With B1WC, we obtain for Tl₂RbGd₃S₆ (C2/m) a calculated E_g of 2.3 eV.
Calculations on SiSeS (P2/m) with LDA (VWN) yield a calculated E_g of 0.4 eV.
With HSE06, we obtain for Nb2Cr3Mo (R-3m) (-1% biaxial strain in the (0001) plane) a calculated E_g of 0.0 eV.
With DD-RSH-CAM, we obtain for SnZn₂Cs₂Te₄ (C2/m) (at the lattice parameters of Cs₂Cd₂SnTe₄) a calculated E_g of 1.3 eV.
With PBEsol, we obtain for IrTaGe (P6̄2m) a calculated E_g of 0.0 eV. In the lab, IrTaGe (cubic half-Heusler (LiAlSi-type), F-43m) shows a band gap of 1.64 eV (ceramic, 300 K, UV-vis diffuse reflectance).
With DSH, we obtain for K₂NaI₃ (P3̄m1) a calculated E_g of 6.4 eV.
Calculations on Nb4Rh (R-3m) with HSE12s yield a calculated E_g of 0.0 eV.
With GW (G₀W₀@r2SCAN), we obtain for BiCsSTe (R3m) a calculated E_g of 2.1 eV.
Calculations on Rh₃Ca₂As (R3̄m) (biaxially strained by +1% in the (0001) plane, cell otherwise fixed) with HSE06 yield a calculated E_g of 0.0 eV.
Calculations on AlVO4 (Cmcm) with HSE06 yield a calculated E_g of 4.7 eV.
Calculations on CGe₂Pb₃Si₂ (Cm) with HSE06 yield a calculated E_g of 0.0 eV.
Calculations on Ge₂Bi₂S₂Te₃ (R3m) with HSE06 yield a calculated E_g of 0.8 eV.
With r²SCAN, we obtain for Al₂Ga₃YN₆ (P4̄m2) a calculated E_g of 2.1 eV.
With OFR2, we obtain for Sn₂Ti₃S₅Se₅ (P3m1) a calculated E_g of 0.0 eV.
With HSE06, we obtain for Mn₄ZrTa (F4̄3m) a calculated E_g of 0.0 eV.
Calculations on TlNaTeBr4Cl2 (C2) with r²SCAN yield a calculated E_g of 2.3 eV.